Calculated properties

GeSi$_2$O$_6$ [C2], +2.4% [001] uniaxial strain | rigid-ion Morse (force field) | V/N: 14.0 Å3/atom
MgInSe2I [P2/m] | PBE+D3(BJ) | V/N: 28.9 Å3/atom
AuCo3In4 [P3m1] | DFT (PBEsol) | V/N: 17.5 Å3/atom
FeCoPtNi [Pmmm] | EAM (force field) | V/N: 11.7 Å3/atom
L12 TiPd$_3$ [Pm$\bar{3}$m] | MACE-MPA-0 (machine-learned potential) | V/N: 15.1 Å3/atom [observed: volume 13.94 Å³/atom (diffraction)]
IrCo$_3$Si$_4$ [R3] | SevenNet-l3i5 (machine-learned potential) | V/N: 11.6 Å3/atom
Ir$_3$NiSi$_8$ [Pmmm] | DFT (PBEsol) | V/N: 14.7 Å3/atom
ordered MnTe$_{0.5}$Se$_{0.5}$ [P3m1] | DFT (PBEsol) | V/N: 27.5 Å3/atom
Al2CO [P-6m2] | DFT (r2SCAN) | V/N: 10.4 Å3/atom
Zn2SeTe [R3m] | DFT (PBE) | V/N: 26.5 Å3/atom
ZnGeN$_2$ [R3m] | DFT (PBEsol) | V/N: 11.5 Å3/atom [observed: ZnGeN2 (Pna21): volume 11.40 Å³/atom (diffraction)]
SrPbZrRuO6 [Pmmm] | DFT (PBE) | V/N: 13.5 Å3/atom
Zr$_2$GeSiO$_8$ [I$\bar{4}$] | DFT (PBEsol) | V/N: 10.1 Å3/atom
AgAl [P-6m2] | SevenNet-0 (machine-learned potential) | V/N: 17.0 Å3/atom [observed: AgAl (R-3m): volume 17.18 Å³/atom (diffraction)]
NaH [Fm$\bar{3}$m], -0.75% biaxial strain parallel to (001) | DFT (PBEsol) | V/N: 13.6 Å3/atom [observed: unstrained NaH (Fm-3m): volume 14.53 Å³/atom (diffraction)]
GeBi2Sb2Te7 [P3m1], -0.8% biaxial strain in the (0001) plane | rev-vdW-DF2 | V/N: 32.2 Å3/atom
PbCdS2O6 [Pm], +1% uniaxial strain along [001] | PET-OMAD-S (machine-learned potential) | V/N: 13.5 Å3/atom
InGaAsSb [Pm] | PET-OMAD-S (machine-learned potential) | V/N: 28.3 Å3/atom
PdNi$_3$ [P4/mmm], -3.6% [110] uniaxial strain | DFT (PBE) | V/N: 12.0 Å3/atom
HfZrN2 [P-6m2], +2.4% uniaxial strain along [0001] | vdW-DF-C09 | V/N: 11.9 Å3/atom
MnFe$_2$Co$_4$Ni$_5$ [Pmm2], +1.6% biaxial strain parallel to (001) | MEAM (force field) | V/N: 11.4 Å3/atom
PdNi [P$\bar{6}$m2], +1.5% biaxial strain parallel to (10$\bar{1}$0) | SevenNet-l3i5 (machine-learned potential) | V/N: 13.6 Å3/atom
ordered Hg$_{0.375}$Zn$_{0.625}$S [P3m1] | PET-OMat-S (machine-learned potential) | V/N: 22.6 Å3/atom
TiVSiGe [Pm], +1.6% biaxial strain parallel to (010) | PET-MAD-S 1.6 (machine-learned potential) | V/N: 14.6 Å3/atom
Y5Co2In4 [Pbam] | DFT (PBE) | V/N: 23.4 Å3/atom
La4TeS3O4 [Cm], -0.5% biaxial strain in the (100) plane | DFT (PBE) | V/N: 20.6 Å3/atom
La3Pb [Pm-3m] | DFT-LDA | V/N: 30.9 Å3/atom
BiSe [P2$_1$/c] | PBE+D3(BJ) | V/N: 29.6 Å3/atom [observed: BiSe (Fm-3m): volume 26.87 Å³/atom (diffraction)]
Hf3TiO8 [Immm], -3% uniaxial strain along [100] | DFT (PBEsol) | V/N: 11.7 Å3/atom
diamond-cubic Ge [Fd-3m] | LAK | V/N: 24.3 Å3/atom [observed: volume 22.63 Å³/atom (298 K, diffraction)]
W3MoO12 [P4/mmm], -1% biaxial strain in the (110) plane | PET-OMat-S (machine-learned potential) | V/N: 14.1 Å3/atom
ordered Sn$_{0.25}$Si$_{0.25}$Ge$_{0.5}$ [Pmm2], -2% biaxial strain parallel to (010) | GFN1-xTB (tight binding) | V/N: 25.2 Å3/atom